Simulation summary

| compound | space group | system | functional | remark | result | experiment |
|---|---|---|---|---|---|---|
| orthorhombic intermetallic HfTi$_2$Mo | Immm | - | HSE | - | computed band gap 0.00 eV | - |
| tetragonal intermetallic Sr$_8$CoIrAu$_2$ | I4/mmm | - | BLYP | - | formation energy -0.36 eV per atom | - |
| N2S3O | Cc | - | r2SCAN+D3(BJ) | without LO-TO splitting | highest zone-center phonon frequency 1105 cm⁻¹ | - |
| orthorhombic intermetallic Cd$_2$Al | Cmmm | - | HSE | - | formation energy 0.12 eV per atom | - |
| hexagonal hafnium aluminum tin carbide Hf$_4$AlSnC$_2$ | P$\bar{6}$m2 | - | r2SCAN+SOC | - | density of states within about 0.2 eV of the Fermi level 0.294 states/eV per atom | - |
| BeHgGe2P4 | I-4 | - | HSE | doubtful | mean electron effective mass 0.28 electron masses | - |
| hexagonal sodium copper gallium oxide NaCuGa$_2$O$_4$ | P$\bar{6}$m2 | - | MACE-MPA-0 (machine-learned potential) | - | formation energy -1.57 eV per atom | - |
| CaWSe4 | I41/a | - | optB88-vdW | - | hole mass (harmonic mean over directions) 1.044 m_e | - |
| tetragonal intermetallic TiIrRhIn | I$\bar{4}$m2 | - | r²SCAN | - | volume 15.6 Å³ per atom | - |
| monoclinic sodium lithium strontium selenide NaLi$_3$Sr$_2$Se$_4$ | Cm | - | r²SCAN | without LO-TO splitting | highest zone-center phonon frequency 354 cm⁻¹ | - |
| rhombohedral TiAs$_2$S$_6$ | R3 | - | rVV10 | - | elastic constant C33 31.86 GPa; elastic constant C44 6.59 GPa; highest zone-centre vibration of the computed cell 371.3 cm⁻¹; Poisson's ratio (Hill average) 0.247 | - |
| weberite-type La$_3$TaO$_7$ | - | +1% uniaxial strain parallel to [100] | RS-DDH | - | computed band gap 5.58 eV | unstrained La3TaO7 (orthorhombic weberite, Cmcm): band gap = 4.6 eV |
| tetragonal hafnium zirconium titanium arsenide HfZrTi$_2$As$_2$ | I4mm | pressure: 5 GPa | MACE-MPA-0 (machine-learned potential) | - | volume 16.8 Å³ per atom | - |
| orthorhombic intermetallic CsCd$_2$ | Imma | - | GGA-PBEsol | - | elastic Debye temperature 114.1 K | - |
| orthorhombic intermetallic WMoPt$_2$ | Pmm2 | - | GGA-PBEsol | - | volume 15.0 Å³ per atom | - |
| monoclinic InGa$_3$AsSb$_3$ | Cm | - | r²SCAN | - | density of states within about 0.2 eV of the Fermi level 0.378 states/eV per atom | - |
| trigonal intermetallic CaLaPtCu | P3m1 | - | GGA-PBEsol | - | lowest optical phonon at the zone centre (negative if imaginary) 78.97 cm⁻¹; resistivity from phonons at 300 K (in the basal plane) 51.91 μΩ cm; resistivity from phonons at 300 K (along c) 23.11 μΩ cm; electron-phonon coupling constant λ 0.312; electrons' mean free path at 300 K 5.942 nm | - |
| wurtzite ZnO | P6$_3$mc | (10$\bar{1}$0) plane strained biaxially by +1.6% | GGA-PBEsol | - | volume 11.9 Å³ per atom | unstrained ZnO (P63mc): volume = 11.90 Å³/atom (293 K, diffraction) |
| orthorhombic Ga$_2$Al$_2$N$_3$Sb | Cmm2 | - | GGA-PBEsol | - | computed band gap 0.00 eV | - |
| rutile NbO$_2$ | P4$_2$/mnm | pressure: 2.5 GPa | BLYP | - | volume 12.2 Å³ per atom | NbO2 (I41/a) at ambient pressure: volume = 11.69 Å³/atom (diffraction) |
| orthorhombic CdHg$_2$ZnTeS$_3$ | Amm2 | under +6.75% shear between [010] and [001] | Stillinger-Weber (force field) | - | energy relative to the unstrained cell 12.00 meV/atom; shear stress 2.177 GPa | - |
| Pb6Se3S2 | C2/m | - | GGA-PBEsol | - | shear modulus (Hill average) 16.89 GPa; Young's modulus (Hill average) 44.06 GPa; highest zone-centre vibration of the computed cell 201.6 cm⁻¹; energy of mixing from Pb6S5 and Pb6Se5 in the C2/m structure 7.155 meV/atom; Poisson's ratio (Hill average) 0.304; longitudinal speed of sound in a polycrystal 2.700 km/s | - |
| tetragonal B$_2$NP | P$\bar{4}$m2 | pressure: 2 GPa | HSE | - | computed band gap 2.13 eV | - |
| rhombohedral rubidium gallium indium chloride RbGaIn$_2$Cl$_6$ | R3 | - | DD-r2SCANH | - | computed band gap 4.96 eV | - |